GGA-PBEsol gives trigonal Co3 Fe2 Ga1 [P-3m1] a shear modulus of 103 GPa and a Young's modulus of 266 GPa.
r2SCAN meta-GGA gives R-Nb2O5 [C2/m] a shear modulus of 55 GPa and a Young's modulus of 148 GPa. In experiments on Nb2O5 (P2/m), the shear modulus is 58.5 GPa (polycrystal, 295 K, sonic resonance). In experiments on Nb2O5 (phase not stated), the Young's modulus is 150 GPa (ceramic, 293 K, hot pressed, approximate).
r2SCAN meta-GGA predicts that rhombohedral Ir1 O12 Y6 [R-3] has a shear modulus of 72 GPa and a Young's modulus of 186 GPa.
r2SCAN meta-GGA predicts that Mg2HgN2 [I4/mmm] has a shear modulus of 58 GPa and a Young's modulus of 148 GPa.
r2SCAN+rVV10 predicts that tetragonal Hf1 Li2 P2 [P-4m2] has a shear modulus of 25 GPa and a Young's modulus of 65 GPa.
r2SCAN meta-GGA gives BaLaBi [I4/mmm] a shear modulus of 16 GPa and a Young's modulus of 41 GPa.
r2SCAN+rVV10 gives RbSnS3 [P-1] a shear modulus of 10 GPa and a Young's modulus of 27 GPa.
r2SCAN+U gives columbite-type ZnV<sub>2</sub>O<sub>6</sub> a shear modulus of 62 GPa and a Young's modulus of 166 GPa.
r2SCAN+rVV10 gives C-type Ho<sub>2</sub>O<sub>3</sub> a shear modulus of 70 GPa and a Young's modulus of 183 GPa. When it is measured, the shear modulus is 66.9 GPa (ceramic, 298 K, extrapolated to zero porosity) and the Young's modulus is 175 GPa (powder, sonic resonance).
r2SCAN meta-GGA gives VCo4Be3 [P4/mmm] a shear modulus of 142 GPa and a Young's modulus of 353 GPa.
r2SCAN meta-GGA gives orthorhombic Rh4 Sb1 Sn1 [Cmcm] a shear modulus of 64 GPa and a Young's modulus of 173 GPa.
r2SCAN meta-GGA gives cubic In1 Nb6 Sb1 [Pm-3] a shear modulus of 46 GPa and a Young's modulus of 128 GPa.
r2SCAN meta-GGA predicts that tetragonal In8 Pd1 Sc2 [P4/mmm] has a shear modulus of 25 GPa and a Young's modulus of 68 GPa.
r2SCAN meta-GGA predicts that Hf3Zr5N8 [P-3m1] has a shear modulus of 185 GPa and a Young's modulus of 450 GPa.
r2SCAN+rVV10 predicts that tetragonal As4 Be1 Hg1 Sn2 [I-42m] has a shear modulus of 36 GPa and a Young's modulus of 90 GPa.
r2SCAN meta-GGA predicts that orthorhombic Sn5 Yb3 [Cmcm] has a shear modulus of 23 GPa and a Young's modulus of 60 GPa.